## orthorhombic Ba2VN3 (space group Cmce, orthorhombic), at 600 K
DFT (r2SCAN) results
lattice thermal conductivity κL in the a direction: 1.8 W m⁻¹ K⁻¹
lattice thermal conductivity along the b axis: 0.84 W m⁻¹ K⁻¹
lattice thermal conductivity along the c axis: 1.1 W m⁻¹ K⁻¹

## orthorhombic CaTi5O11 (space group Pnma, orthorhombic), hole transport
r2SCAN + spin-orbit coupling results
remark: The holes are so heavy that they may hop rather than move in bands, which the calculation assumes
highest power factor normalised by the relaxation time at room temperature: 9.0 ×10¹⁰ W/(m K² s)
highest power factor normalised by the relaxation time at 600 K: 16 ×10¹⁰ W/(m K² s)
highest power factor normalised by the relaxation time at 900 K: 21 ×10¹⁰ W/(m K² s)

## layered perovskite rubidium lanthanum tantalate
DFT (r2SCAN) results
remark: without LO-TO splitting
top zone-centre optical mode: 930 cm-1

## trigonal Ti3O (space group P312, trigonal)
DFT (r2SCAN) results
one-dimensional r.m.s. amplitude of vibration of titanium atoms at 298 K: 0.064 Å
one-dimensional r.m.s. amplitude of vibration of oxygen atoms at 298 K: 0.067 Å

## rutile-type nickel fluoride, at 300 K
r2SCAN+U results
κL: 18 W m⁻¹ K⁻¹
lattice thermal conductivity κ_pure of isotopically pure material: 19 W m⁻¹ K⁻¹
lattice thermal conductivity at a grain size of 100 nm: 13 W m⁻¹ K⁻¹
lattice thermal diffusivity (D_lat): 5.9 mm²/s
heat capacity at constant volume (Cv): 3.11 MJ/(m³ K)
anharmonic linewidth/frequency (heat-capacity-weighted, %): 1.3

## BaSr5S6 (space group C2/m), at 600 K
r2SCAN+rVV10 results
κL: 3.2 W m⁻¹ K⁻¹
lattice thermal conductivity κ_pure of isotopically pure material: 3.2 W m⁻¹ K⁻¹
lattice thermal conductivity at a grain size of 100 nm: 2.1 W m⁻¹ K⁻¹
lattice thermal diffusivity (D_lat): 2.2 mm²/s
heat capacity at constant volume (Cv): 1.45 MJ/(m³ K)
anharmonic linewidth/frequency (heat-capacity-weighted, %): 3.1

## tetragonal AgZn2GaSe4 (space group I-42m, tetragonal), at 300 K
DFT (r2SCAN) results
κL: 3.2 W m⁻¹ K⁻¹
lattice thermal conductivity κ_pure of isotopically pure material: 3.2 W m⁻¹ K⁻¹
lattice thermal conductivity at a grain size of 100 nm: 1.8 W m⁻¹ K⁻¹
lattice thermal diffusivity (D_lat): 1.9 mm²/s
heat capacity at constant volume (Cv): 1.66 MJ/(m³ K)
anharmonic linewidth/frequency (heat-capacity-weighted, %): 2.1

## orthorhombic BaBi2O6 (space group Fddd, orthorhombic)
r2SCAN + spin-orbit coupling results
σa/τ (undoped, 900 K): 0.00035 ×10¹⁸ per Ω m s
σb/τ (undoped, 900 K): 0.00035 ×10¹⁸ per Ω m s
relaxation-time-normalized electrical conductivity of the undoped crystal parallel to the c axis at 900 K: 0.00040 ×10¹⁸ per Ω m s

## tetragonal HgSnAs2 (space group I-42d, tetragonal)
r2SCAN+rVV10 results
N(EF) including spin-orbit coupling: 0.005 per eV per atom

## orthorhombic ZnAlON (space group Pca2_1, orthorhombic)
DFT (r2SCAN) results
O a-axis RMS displacement at 298 K: 0.072 Å
u_rms(O) along b at 298 K: 0.065 Å
root-mean-square displacement of oxygen along the c axis at 298 K: 0.076 Å
N a-axis RMS displacement at 298 K: 0.063 Å
u_rms(N) along b at 298 K: 0.067 Å
root-mean-square displacement of nitrogen along the c axis at 298 K: 0.063 Å

## triclinic Na6Be8O11 (space group P-1, triclinic), n-type carriers
r2SCAN + spin-orbit coupling results
thermoelectric power at 600 K and a carrier density of 1e+18 cm⁻³: -515 uV/K
thermoelectric power at 600 K and a carrier density of 1e+19 cm⁻³: -319 uV/K
thermoelectric power at 600 K and a carrier density of 1e+20 cm⁻³: -140 uV/K

## Sc2FeRh5B2 (space group P4/mbm)
DFT (PBEsol) results
resistivity ρ at 300 K: 38.0 uOhm cm

## rhombohedral Ag(BF4)3 (space group R3c, rhombohedral)
DFT (r2SCAN) results
remark: has imaginary modes; without LO-TO splitting
top zone-centre optical mode: 1306 cm-1

## K2NiF4-type dicalcium silicate
DFT (r2SCAN) results
shortest Si–O bond length: 1.78 Å
shortest Ca–O bond length: 2.31 Å

## cinnabar-type HgSe (space group P3221), holes
HSE06 + spin-orbit coupling results
thermoelectric power at 900 K and a carrier density of 1e+18 cm⁻³: 734 uV/K
thermoelectric power at 900 K and a carrier density of 1e+19 cm⁻³: 538 uV/K
thermoelectric power at 900 K and a carrier density of 1e+20 cm⁻³: 340 uV/K
thermoelectric power at 900 K and a carrier density of 1e+21 cm⁻³: 152 uV/K

## αII-vanadyl phosphate, n-type carriers
r2SCAN + spin-orbit coupling results
highest power factor normalised by the relaxation time at room temperature: 13 ×10¹⁰ W/(m K² s)
highest power factor normalised by the relaxation time at 600 K: 20 ×10¹⁰ W/(m K² s)
highest power factor normalised by the relaxation time at 900 K: 19 ×10¹⁰ W/(m K² s)

## triclinic La2CrO2Se2 (space group P-1, triclinic), at 300 K
DFT (r2SCAN) results
third-order force as a percentage of the second-order force for classical thermal displacements: 17
percentage contribution of four-phonon processes to the scattering of heat-carrying phonons: 16
coherences' conductivity κC as a percentage of total lattice thermal conductivity: 4

## low-temperature 2H-barium manganite
r2SCAN+U results
V/N: 13.8 Å^3/atom
experiment: volume = 13.46 Å³/atom (diffraction)

## trigonal CaAg2Te2 (space group P-3m1, trigonal), hole transport
r2SCAN + spin-orbit coupling results
thermoelectric power at 600 K and a carrier density of 1e+18 cm⁻³: 531 uV/K
thermoelectric power at 600 K and a carrier density of 1e+19 cm⁻³: 340 uV/K
thermoelectric power at 600 K and a carrier density of 1e+20 cm⁻³: 188 uV/K
thermoelectric power at 600 K and a carrier density of 1e+21 cm⁻³: 62 uV/K

## rocksalt erbium phosphide, n-type carriers
hybrid DFT (HSE06) results
thermoelectric power at room temperature and a carrier density of 1e+18 cm⁻³: -6 uV/K
thermoelectric power at room temperature and a carrier density of 1e+19 cm⁻³: -6 uV/K
thermoelectric power at room temperature and a carrier density of 1e+20 cm⁻³: -7 uV/K
thermoelectric power at room temperature and a carrier density of 1e+21 cm⁻³: -16 uV/K

## tetragonal SrN2 (strontium diazenide) (space group I4/mmm, tetragonal)
DFT (r2SCAN) results
temperature derivative of thermal pressure in the a direction at room temperature: 3.8 MPa/K
∂Pb/∂T at constant strain at room temperature: 3.8 MPa/K
c-axis thermal pressure coefficient at room temperature: 3.3 MPa/K

## Ba2FeS3 (space group Pnma), at 600 K
r2SCAN+rVV10 results
third-order force as a percentage of the second-order force for classical thermal displacements: 29
percentage contribution of four-phonon processes to the scattering of heat-carrying phonons: 9
coherences' conductivity κC as a percentage of total lattice thermal conductivity: 13

## zircon-type thulium vanadate
DFT (r2SCAN) results
root-mean-square displacement of thulium along the c axis at 298 K: 0.064 Å
u_rms of Tm perpendicular to c at 298 K: 0.068 Å
root-mean-square displacement of vanadium along the c axis at 298 K: 0.058 Å
u_rms of V perpendicular to c at 298 K: 0.068 Å
root-mean-square displacement of oxygen along the c axis at 298 K: 0.085 Å
u_rms of O perpendicular to c at 298 K: 0.097 Å

## 2H-gallium phosphide, n-type carriers
HSE06 + spin-orbit coupling results
highest power factor normalised by the relaxation time at room temperature: 56 ×10¹⁰ W/(m K² s)
highest power factor normalised by the relaxation time at 600 K: 130 ×10¹⁰ W/(m K² s)
highest power factor normalised by the relaxation time at 900 K: 200 ×10¹⁰ W/(m K² s)

## orthorhombic Bi2WO6 (bismuth tungstate) (space group Aea2, orthorhombic), n-type carriers
r2SCAN + spin-orbit coupling results
thermoelectric power at room temperature and a carrier density of 1e+18 cm⁻³: -552 uV/K
thermoelectric power at room temperature and a carrier density of 1e+19 cm⁻³: -355 uV/K
thermoelectric power at room temperature and a carrier density of 1e+20 cm⁻³: -167 uV/K
thermoelectric power at room temperature and a carrier density of 1e+21 cm⁻³: -37 uV/K

## tetragonal SrRu2P2 (space group I4/mmm, tetragonal)
DFT (r2SCAN) results
mean linear expansion coefficient α at 100 K: 6.4 ppm/K
mean linear expansion coefficient α at 200 K: 8.7 ppm/K
mean linear expansion coefficient α at room temperature: 9.5 ppm/K
mean linear expansion coefficient α at 400 K: 9.8 ppm/K
mean linear expansion coefficient α at 500 K: 10.0 ppm/K
mean linear expansion coefficient α at 700 K: 10.2 ppm/K

## Cu2SnS3 (space group Cc), electrons
HSE06 + spin-orbit coupling results
highest power factor normalised by the relaxation time at room temperature: 1.2 ×10¹⁰ W/(m K² s)
highest power factor normalised by the relaxation time at 600 K: 6.0 ×10¹⁰ W/(m K² s)
highest power factor normalised by the relaxation time at 900 K: 15 ×10¹⁰ W/(m K² s)

## orthorhombic La2MgZnSe5 (space group Cmc2_1, orthorhombic)
DFT (r2SCAN) results
remark: signs depend on the cell's orientation
piezoelectric stress coefficient e15: 0.03 C/m²
piezoelectric stress coefficient e24: 0.12 C/m²
piezoelectric stress coefficient e31: 0.08 C/m²
piezoelectric stress coefficient e32: 0.35 C/m²
piezoelectric stress coefficient e33: 0.09 C/m²

## Sr3P4O13 (space group P-1), electrons
r2SCAN + spin-orbit coupling results
highest power factor normalised by the relaxation time at room temperature: 2.9 ×10¹⁰ W/(m K² s)
highest power factor normalised by the relaxation time at 600 K: 8.1 ×10¹⁰ W/(m K² s)
highest power factor normalised by the relaxation time at 900 K: 14 ×10¹⁰ W/(m K² s)

## orthorhombic CuMgRhO4 (space group Imma, orthorhombic)
DFT (r2SCAN) results
one-dimensional r.m.s. amplitude of vibration of copper atoms at 298 K: 0.064 Å
one-dimensional r.m.s. amplitude of vibration of magnesium atoms at 298 K: 0.074 Å
one-dimensional r.m.s. amplitude of vibration of rhodium atoms at 298 K: 0.057 Å
one-dimensional r.m.s. amplitude of vibration of oxygen atoms at 298 K: 0.075 Å

## monoclinic K2HfF6 (potassium hexafluorohafnate) (space group C2/c, monoclinic)
hybrid DFT (HSE06) results
high-frequency relative permittivity: 2.15
refractive index n: 1.47
birefringence δ: 0.025
reflectance in the transparent region below the gap: 0.036
high-frequency polarizability α∞: 8.49 Å³ per formula unit
experiment: refractive index = 1.449 (monoclinic, single crystal, least principal value)

## hexagonal β-copper(I) thiocyanate, hole transport
HSE06 + spin-orbit coupling results
thermoelectric power at 600 K and a carrier density of 1e+18 cm⁻³: 634 uV/K
thermoelectric power at 600 K and a carrier density of 1e+19 cm⁻³: 436 uV/K
thermoelectric power at 600 K and a carrier density of 1e+20 cm⁻³: 245 uV/K
thermoelectric power at 600 K and a carrier density of 1e+21 cm⁻³: 87 uV/K